First-principles data

TiNbAlC (space group P-6m2, No. 187) / PET-MAD-S 1.6 (machine-learned potential) / G_Hill 120.2 GPa / aggregate Young's modulus Y (VRH) 286.9 GPa / C11 312.9 GPa / C12 66.16 GPa / C13 96.07 GPa / C33 261.0 GPa
TiZrN2 (space group P-6m2, No. 187) / GGA-PBEsol / cell volume per atom 10.5 Å^3/atom
β-Cu2P2O7 (space group C2/m, No. 12), (100) plane strained biaxially by +1% / revTPSS (remark: not the ground state) / maximum local spin moment 0.688 Bohr magnetons
cubic BaZrO3 (space group Pm-3m, No. 221), [111] axis strained uniaxially by +2.4% / PET-OMAD-S (machine-learned potential) / cell volume per atom 14.8 Å^3/atom; vs measured: unstrained BaZrO3 (Pm-3m): volume = 14.73 Å³/atom (diffraction)
Ge2SiN4 (space group P21/m), -0.8% biaxial strain in the (010) plane / GGA-PBE / cell volume per atom 12.0 Å^3/atom
Sc2AlPAs2 (space group P-6m2) / SevenNet-l3i5 (machine-learned potential) (remark: doubtful: it relaxed to a cell whose proportions differ from the given one's by over 8%; without LO-TO splitting) / highest phonon wavenumber at q = 0 (without LO–TO splitting) 372 cm⁻¹
RbFeBr4 (space group P4/mmm, No. 123) / r²SCAN / net magnetization 0.00 μB per atom
Sr2PbTi3O9 (space group P4/mmm, No. 123), at 4 GPa / PET-OMat-S (machine-learned potential) / cell volume per atom 12.1 Å^3/atom